With DFT-r2SCAN, we obtain for HfSi3Se8 (space group C2/m) an atomic volume of 21.9 Å³ per atom.

Calculations on AlCd$_{2}$AgSe$_{4}$ (space group Fmm2, orthorhombic) with PET-MAD-S 1.6 (machine-learned potential) yield an atomic volume of 26.6 Å³ per atom.

Calculations on A15 IrV$_{3}$ with DFT-r2SCAN yield an atomic volume of 13.5 Å³ per atom. In the lab, it shows a volume of 13.70 Å³/atom (diffraction).

Calculations on TaHf5O12 (space group C2/m) with DFT-PBEsol yield an atomic volume of 12.2 Å³ per atom.

With r2SCAN+D3(BJ), we obtain for TiSnSe$_{4}$ (space group C2, monoclinic) an atomic volume of 24.3 Å³ per atom.

With DFT-r2SCAN, we obtain for SnBiCu$_{6}$ (space group P$\bar{6}$m2, hexagonal) an atomic volume of 15.0 Å³ per atom.

Calculations on Hf$_{6}$NO (space group R$\bar{3}$, rhombohedral) (at a pressure of 1.5 GPa) with DFT-HSE06 yield an atomic volume of 17.2 Å³ per atom.

Calculations on NbSiSe (space group P4/nmm) (+0.8% biaxial strain in the (001) plane) with r2SCAN+D3(BJ) yield an atomic volume of 18.3 Å³ per atom.

Calculations on SnNiCu$_{2}$ (space group P4/mmm, tetragonal) (under uniaxial strain of -1.5% in the [110] direction) with DFT-r2SCAN yield an atomic volume of 13.4 Å³ per atom. As measured, unstrained SnNiCu2 (Fm-3m) has a volume of 13.26 Å³/atom (diffraction).

Calculations on alpha-N (space group Pa$\bar{3}$, cubic) (at a pressure of 8 GPa) with HSE06+D3 yield an atomic volume of 13.3 Å³ per atom.

With DFT-r2SCAN, we obtain for L12 Pd$_{3}$V (parallel spin alignment) an atomic volume of 14.7 Å³ per atom. As measured, Pd3V (I4/mmm) has a volume of 14.34 Å³/atom (diffraction).

Calculations on C$_{9}$H$_{6}$AuClN$_{3}$PS$_{3}$ (space group P$\bar{1}$, triclinic) (at a pressure of 2 GPa) with r2SCAN+D3(BJ) yield an atomic volume of 12.4 Å³ per atom. Experimentally, C9H6AuClN3PS3 (P-1) at ambient pressure has a volume of 14.03 Å³/atom (100 K, diffraction).

Calculations on ordered GaSb$_{0.5}$PAs$_{0.5}$ (space group Pmm2, orthorhombic) with DFT-PBEsol yield an atomic volume of 23.9 Å³ per atom.

With MACE-MPA-0 (machine-learned potential), we obtain for AgCuSO4 (space group I-4) an atomic volume of 14.3 Å³ per atom.

With DFT (LDA), we obtain for In$_{5}$ReCe (space group P4/mmm, tetragonal) an atomic volume of 22.6 Å³ per atom.

Calculations on SnCdAg$_{2}$S$_{2}$Se$_{2}$ (space group Ama2, orthorhombic) with DFT-PBEsol yield an atomic volume of 25.7 Å³ per atom.